Simulation summary

With HISS, we obtain for WMo2 (space group P4/nmm) (in the unit cell of TaMo2) a computed band gap Eg of 0.00 eV. With DFT-HSE06, we obtain for AuSnSb (space group P3m1) (under an applied pressure of 3 GPa) an electronic DOS in a window of about ±0.2 eV centered on the Fermi energy of 0.367 states/eV per atom and an average Fermi velocity of 13.15 10⁵ m/s. With DFT-HSE06, we obtain for In2O3 (space group R-3) ([11-20], [1-100] shear strain component = +1.5%) a computed direct band gap of 2.733 eV. Measurements on unstrained In2O3 (Ia-3) find a band gap of 2.6 eV. Calculations on TaReS3Te (space group P3m1) with r²SCAN+D3(BJ) (remark: doubtful; without LO-TO splitting) yield a top zone-centre optical mode of 388 cm^-1. Calculations on NaPt2S3 (space group R-3m) with PET-OMAD-S+D3(BJ) (machine-learned potential) yield an elastic stiffness constant C44 of 14.60 GPa, a Poisson's ratio νH in the Hill approximation of 0.300, an aggregate compressional wave velocity VP of 3.309 km s⁻¹, an isotropic aggregate VS of 1.769 km s⁻¹ and a Debye temperature (elastic) of 221.5 K. With rev-vdW-DF2, we obtain for Ga2Al2AsSb3 (space group P3m1) an electronic DOS in a window of about ±0.2 eV centered on the Fermi energy of 0.036 states/eV per atom. With LDA+U, we obtain for ScGaCu2O4 (space group P-3m1) (superlattice with 1/1 periodicity) (remark: doubtful) a hole eff. mass (directional harmonic avg.) of 2.427 m₀. With WC, we obtain for MgCdNb2S7 (space group C2) (remark: doubtful: the gap is so narrow that the bands may be inverted) an effective mass of electrons of 0.33 m₀. Calculations on Ru3As10P2 (space group P-1) with DFT-PBEsol (remark: doubtful) yield a static k value of 28.8. Calculations on YCr2SiP (space group I4mm) with DFT-PBEsol (remark: not the ground state) yield an isotropic aggregate VS of 3.571 km s⁻¹ and a Debye temperature (elastic) of 482.3 K. With DFT-r2SCAN, we obtain for CaAl2O4 (space group P2_1/m) (ε_[100] = +2.4%, uniaxial) an average volume per atom of 10.5 A^3/atom. Experimentally, unstrained CaAl2O4 (P21/c) has a volume of 12.73 Å³/atom (diffraction). Calculations on Na2SrSnBr6 (space group R3) with DFT-HSE06 yield a computed band gap Eg of 4.26 eV. Calculations on Cd3ZnSe4 (space group P3m1) with evGW0@r²SCAN yield a computed direct band gap of 1.688 eV. With AM05, we obtain for RuPd5GeSi2 (space group Amm2) (remark: doubtful: it includes the strain energy of another functional's geometry) a ΔHf of -0.58 eV per atom. Calculations on AlNbO4 (space group P2/c) with r²SCAN+rVV10 yield a computed direct band gap of 3.749 eV. Calculations on ZrCoBi (space group F-43m) (-1% uniaxial strain along [110]) with DSH+SOC yield a computed direct band gap of 1.435 eV. Calculations on TaNbRu3Co3 (space group P4mm) with DFT-r2SCAN yield an electronic DOS in a window of about ±0.2 eV centered on the Fermi energy of 1.001 states/eV per atom. With HISS, we obtain for HgSnSe (space group P3m1) (remark: doubtful: the gap is so narrow that the bands may be inverted) an effective mass of electrons of 0.21 m₀. Calculations on CsMgBeBr5 (space group P1) with DFT-r2SCAN (remark: without LO-TO splitting) yield a top zone-centre optical mode of 550 cm^-1. Calculations on zinc-blende BeTe (ε_biax = +2.4% in the (110) plane, all other strains zero) with WC yield a strain energy per atom of 11.15 meV atom⁻¹ and a direction-averaged in-plane stress σip (positive for tension) of 3.274 GPa. With AM05+U, we obtain for Ra2ZnSeO6 (space group Fm-3m) an average volume per atom of 13.2 A^3/atom. With DFT-PBEsol, we obtain for Zr2Se (space group P6_3/mmc) (ε_biax = +1.5% in the (11-20) plane, all other strains zero) (remark: without LO-TO splitting) a top zone-centre optical mode of 230 cm^-1. With DFT-r2SCAN, we obtain for fcc Pt (ε_[111] = +2%, uniaxial) an ab-plane electron-phonon resistivity at 300 K of 9.964 micro-ohm cm, a c-axis resistivity due to electron-phonon scattering at 300 K of 11.74 micro-ohm cm, an electron-phonon mass enhancement parameter λ of 0.716 and a mean free path le of conduction electrons at 300 K of 4.991 nm. In the lab, unstrained Pt (Fm-3m) shows a resistivity of 10.6 μΩ cm (bulk), a resistivity of 10.6 μΩ cm (wire) and an electron–phonon coupling constant of 0.6 (empirical, from tunnelling, Tc and specific heat). With HSE03, we obtain for Pt3Se2 (space group R32) a computed band gap Eg of 0.00 eV.